Computed values

ordered In0.6Al0.4As0.4Sb0.6 (space group R3m), -3% biaxial strain in the (0001) plane
functional: DFT (PBEsol)
volume: 28.5 Å³/atom

ScCd2LiTe4 (space group I-42m)
functional: DFT (PBEsol)
remark: doubtful
hole mass (harmonic mean over directions): 0.734 m_e

Zn3Zr2Hf (space group P4/mmm)
functional: DFT (PBEsol)
density of states within about 0.4 eV of the Fermi level: 0.474 states/eV per atom

SrCo3B (space group Imma)
functional: MACE-MPA-0 (machine-learned potential)
bulk modulus: 93 GPa

In4Sc2Ca (space group I4/mmm)
functional: r2SCAN meta-GGA
volume: 24.8 Å³/atom

W5Ti4 (space group I4/mmm)
functional: EAM (force field)
remark: without LO-TO splitting
highest zone-center phonon: 294 cm-1

SnNa2MgTe4 (space group I-4)
functional: HSE06 hybrid DFT
remark: doubtful: it relaxed to a cell whose proportions differ from the given one's by over 8%
calculated smallest direct gap: 2.279 eV
hole mass (harmonic mean over directions): 0.522 m_e
shear modulus (Hill average): 6.05 GPa
Young's modulus (Hill average): 16.51 GPa
elastic constant C11: 34.14 GPa
elastic constant C12: 18.25 GPa

Fe2Ca3O5Br2 (space group I4/mmm), -4.5% biaxial strain in the (001) plane
functional: DFT-LDA
density of states within about 0.4 eV of the Fermi level: 0.423 states/eV per atom
spin polarisation near the Fermi level: -36.03 %
largest spin moment on one atom: 2.815 μB

Ba2SrAs2 (space group P-3m1)
functional: HSE06 hybrid DFT
calculated smallest direct gap: 1.203 eV

InMnRh2 (space group P4/mmm), spins parallel
functional: r2SCAN meta-GGA
volume: 15.4 Å³/atom

ScInB2O6 (space group R-3)
functional: GW (G0W0 from r2SCAN)
calculated smallest direct gap: 6.777 eV

Sr2In6Ge (space group P-3m1)
functional: DFT (PBEsol)
lowest optical phonon at the zone centre (negative if imaginary): 34.93 cm⁻¹

ordered Ga0.625Al0.375P (space group Amm2), -2% uniaxial strain along [001]
functional: HSE06 hybrid DFT
longest distance from Ga to its first shell of neighbours: 2.364 Å
mean transverse strain: 0.625 %

Cd2Cu2Ba2Te5 (space group C2/m)
functional: GAM
formation energy: -0.60 eV/atom

In5N3As2 (space group C2)
functional: DFT (PBEsol)
elastic Debye temperature: 295.1 K

MgCdPb2O4 (space group Pmm2), on the lattice of MgCdSn2O4
functional: TASK
hole mass (harmonic mean over directions): 0.857 m_e
median energy of the optical transitions: 5.889 eV

CaReF6 (space group R-3), -0.8% uniaxial strain along [0001]
functional: HSE06 hybrid DFT
remark: doubtful: the cell may not be fully relaxed
onset of strong absorption (10 per μm): 8.132 eV
reflectance at 589 nm: 3.040 %
refractive index at 589 nm: 1.422
refractive index at 193 nm: 1.538
extinction coefficient at 193 nm: 0.016

Cd2BaCs2Te4 (space group C2/m)
functional: r2SCAN meta-GGA
volume: 42.6 Å³/atom

NiCo3Zr2 (space group R-3m)
functional: DFT (PBEsol)
volume: 13.2 Å³/atom

AlB2-type CrB2 (space group P6/mmm), -1.5% biaxial strain in the (0001) plane
functional: r2SCAN meta-GGA
remark: doubtful
lowest optical phonon at the zone centre (negative if imaginary): 437.6 cm⁻¹

NaP3O4Br2 (space group Amm2)
functional: HSE06 hybrid DFT
volume: 14.9 Å³/atom

K6ZnCdH10 (space group I-42m), +2% biaxial strain in the (001) plane
functional: rSCAN
calculated smallest direct gap: 4.051 eV

InCo2MnN (space group P4/mmm)
functional: r2SCAN meta-GGA
magnetic moment: 1.05 μB/atom

Heusler AlFe2V
functional: r2SCAN meta-GGA
lattice constant a: 5.658 Å
density: 6.955 g/cm³
mean distance to the nearest neighbour: 2.450 Å
shortest distance from Fe to its first shell of neighbours: 2.450 Å
longest distance from Fe to its first shell of neighbours: 2.450 Å
experiment: a = 5.752 Å (polycrystal, 50 K, neutron powder diffraction)

ordered Mg1.5Zn0.5SnO3 (space group P4mm), at 1.5 GPa
functional: r2SCAN meta-GGA
electron effective mass: 0.34 m_e

LiAgVF6 (space group P312), on the lattice of NaLiVF6
functional: OFR2
magnetic moment: 0.11 μB/atom

VMgI4 (space group C2/m), spins parallel
functional: rev-vdW-DF2
largest spin moment on one atom: 2.640 μB

W2MoSe4Te2 (space group P3m1)
functional: r2SCAN+rVV10
density: 8.325 g/cm³
mean distance to the nearest neighbour: 2.595 Å
lattice constant a: 3.371 Å
lattice constant c: 20.97 Å
mean distance from the Mo site to its 6 nearest neighbours: 2.693 Å

AlAuTeSe (space group P4mm)
functional: DFT (PBEsol)
density of states within about 0.2 eV of the Fermi level: 0.241 states/eV per atom

RuZrTi2N4 (space group P-6m2), at 3 GPa
functional: HSE06 hybrid DFT
volume: 10.2 Å³/atom

Cu2PdMg4 (space group R-3m)
functional: MS2
remark: doubtful: it includes the strain energy of another functional's geometry
formation energy: -0.20 eV/atom

CuTa5 (space group C2/m), on the lattice of Mo5Cu
functional: HSE06 hybrid DFT
calculated band gap: 0.00 eV